With DFT-PBEsol, we obtain for hexagonal Li3Sb in P63/mmc, No. 194 an E_f of -0.64 eV per atom. Calculations on Cd2HgSeTe2 in Imm2, No. 44 with PBEsol+D3(BJ) (remark: doubtful: it includes the strain energy of another functional's geometry) yield an E_f of -0.20 eV per atom. With DFT (LDA), we obtain for the (100) surface of HfGeO4 in Cmmm (12.9 Å film) a VBM depth below vacuum of 8.19 eV. Calculations on the (100) surface of KAg2SbTe4 in I-42m (18.3 Å film) with RPBE yield a VBM depth below vacuum of 4.31 eV. With DFT-PBEsol, we obtain for a neutral Cs vacancy in vacancy-ordered double perovskite Cs2PtCl6 in Fm-3m (36-atom cell) a highest spin moment of any atom of 0.088 μ_B. With vdW-DF2, we obtain for Au2CuSc3Si3 in Amm2, No. 38 a volume of 18.3 Å3/atom. Calculations on LiMnS2 in R-3m, No. 166 with DFT-PBE (remark: not the ground state) yield an E_f of -0.85 eV per atom. With PBE+D4, we obtain for Bi3Se4 in R-3m, No. 166 (remark: doubtful: it includes the strain energy of another functional's geometry) an E_f of -0.33 eV per atom. Experimentally, it has a formation enthalpy of -204.5 kJ/mol, or -0.3028 eV/atom (powder, 298 K, EMF of concentration cells). Calculations on the (100) surface of PtGeSe in Pca21 (9.0 Å film) with DFT-PBEsol (remark: doubtful: the gap is so narrow that the bands may be crossed or inverted) yield a calculated band-gap energy of 0.05 eV. With DFT-PBE, we obtain for Pb substituting for Nb (site 2 of 4) in Nb2WMo in Pmm2 (12.5% Pb) a cell parameter a of 3.236 Å, a cell parameter along the b axis of 4.624 Å, a c of 9.220 Å, an average bond length at the dopant site (14 nearest neighbors) of 3.036 Å and a change in average atomic volume of 2.102 %. Calculations on neutral interstitial O in NiAs-type CuSn (calculated in a cell of 32 atoms) with DFT-PBEsol yield a density of electronic states g(E) within roughly 0.4 eV on either side of the Fermi level of 0.323 states/eV per atom. With revTPSS, we obtain for ordered In0.5Ga0.5Se in R3m, No. 160 a hole effective mass (harmonic mean over directions) of 0.151 mₑ. Calculations on a neutral vacant Se site in ordered LiInSe0.5S1.5 in C2, No. 5 (supercell size: 48 atoms, reference: pure elements) with DFT (LDA) (remark: doubtful: it includes the strain energy of another functional's geometry) yield a defect formation energy of 2.20 eV. With SevenNet-l3i5 (machine-learned potential), we obtain for L12 Pd3Ti in Pm-3m, No. 221 a volume of 15.2 Å3/atom. In the lab, Pd3Ti (Pm-3m) shows a volume of 13.94 Å³/atom (diffraction). With DFT-PBE, we obtain for the (110) surface of ZrGeTe4 in Cmc21 (3.8 Å film) an average nearest-neighbour interatomic distance of 2.706 Å, a slab thickness d between the centres of the outermost atoms of 4.489 Å and a minimum nearest-neighbour distance of 2.625 Å. With DFT-PBEsol, we obtain for FeMnTiV in P4mm, No. 99 a cell parameter a of 2.872 Å, a c of 5.773 Å, a mass density of 7.306 g/cm^3, an average nearest-neighbour interatomic distance of 2.470 Å and a minimum nearest-neighbour distance of 2.440 Å. Calculations on the HfO8Si2Th (100) surface in I-4m2, No. 119 (10.3 Å thick layer) with DFT-r2SCAN yield an average nearest-neighbour interatomic distance of 1.726 Å, a slab thickness d between the centres of the outermost atoms of 9.279 Å and a minimum nearest-neighbour distance of 1.596 Å. With DFT-PBEsol, we obtain for a neutral Sn-on-Si antisite (site 1 of 2) in SnSi6Ge7 in R3 (28-atom cell) a mean outward relaxation of the nearest neighbours around the defect of 0.170 Å and a maximum host-atom displacement of 0.172 Å. With PW91, we obtain for a C-for-N substitution in cubic Hf3N4 in I-43d, No. 220 (substituted fraction x = 1/16) a calculated largest spacing between adjacent energy levels near the Fermi level of 0.788 eV and a calculated E_LUMO − E_HOMO of 0.000 eV. In experiments on undoped Hf3N4 (I-43d), the band gap is 1.8 eV (at an unstated temperature, by x-ray absorption and emission). Calculations on the CaLiP (10-10) surface in P-62m, No. 189 (18.0 Å thick layer) with HSE06@PBE yield a calculated Eg (direct) of 1.617 eV. With PBE+D3(BJ), we obtain for a 2D form of ordered BiSbSe0.5Te2.5 in Cm, No. 8 (1 layer thick) a calculated band-gap energy of 0.74 eV. Calculations on a neutral O vacancy (site 2 of 4) in Li2SrNb2O7 in Cmcm (24-atom cell) with DFT-PBE yield a mean outward relaxation of the nearest neighbours around the defect of 0.090 Å and a maximum host-atom displacement of 0.593 Å. Calculations on TiB in Pnma with SCAN yield a density of electronic states g(E) within roughly 0.2 eV on either side of the Fermi level of 0.453 states/eV per atom. Calculations on OZn in F-43m, No. 216 with r2SCAN+D4 yield a calculated largest spacing between adjacent energy levels near the Fermi level of 1.053 eV and a calculated E_LUMO − E_HOMO of 1.053 eV. When it is measured, the band gap is 3.27 eV (zinc blende).